First-principles data

Crystal & Symmetry & Case & lab value & Theory & Volume per atom [Å³/atom] \\
\hline
L12 MnNi3 & #221 & -2% uniaxial deformation along [110] & unstrained MnNi3 (Pm-3m): volume = 11.60 Å³/atom (diffraction) & MEAM (force field) & 11 \\
CaBe2P2 & #164 & - & - & LDA & 15 \\
SrSi & R-3m & - & SrSi (Cmcm): volume = 27.64 Å³/atom (diffraction) & optB88-vdW & 30 \\
In3AlSb3As & #25 & - & - & HSE & 32 \\
Ta3Pb & #63 & - & - & HISS & 19 \\
TaNi2Pb & #225 & - & - & LDA & 14 \\
Mg3In2O6 & #160 & - & - & HSE & 13 \\
NbNi4Ga & #12 & - & - & SevenNet-0 (machine-learned potential) & 12 \\
In4AsPSb2 & #8 & - & - & GGA-PBEsol & 30 \\
WRu2Zn & #225 & 5 GPa & - & HSE & 14 \\
MoNi & Pmma & - & - & LDA & 12 \\
YCuTe2 & Cm & - & - & r²SCAN & 28 \\
Mg3Cu4Al & #123 & - & - & PET-OMat-S (machine-learned potential) & 15 \\
IrPt & #123 & - & - & N12 & 15 \\
cadmium diphosphide & #98 & - & CdP2 (Pna21): volume = 23.07 Å³/atom (diffraction) & PET-MAD-S 1.6 (machine-learned potential) & 23 \\
RbPbSbCl6 & #149 & - & - & GGA-PBEsol & 35 \\